Calculated properties

[r2SCAN+U] orthorhombic zinc ferrite in Imma, orthorhombic: rigidity modulus = 71 GPa, Young's modulus (Y) = 189 GPa [experiment: ZnFe2O4 (Fd-3m): shear modulus 62.5 GPa (single crystal, Hill average of ultrasonic elastic constants of Watanabe et al.)]
[hybrid DFT (HSE06)] pyrophanite (manganese titanate) in R3̄, rhombohedral: phonon mean free path at which the normalized cumulative κ_L reaches 0.5 (BTE with HSE06, T = 300 K) = 38.9 nm, Γ_4ph/Γ_total of heat-carrying modes (300 K, BTE, HSE06) = 7.8 %
[r2SCAN, from the Fermi surface] orthorhombic Y₂OsC₂ in Pnma, orthorhombic: average Drude plasma frequency = 2.36 eV
[r2SCAN+rVV10, from the Fermi surface] orthorhombic MgPdAl in Pnma, orthorhombic: average Drude plasma frequency = 5.59 eV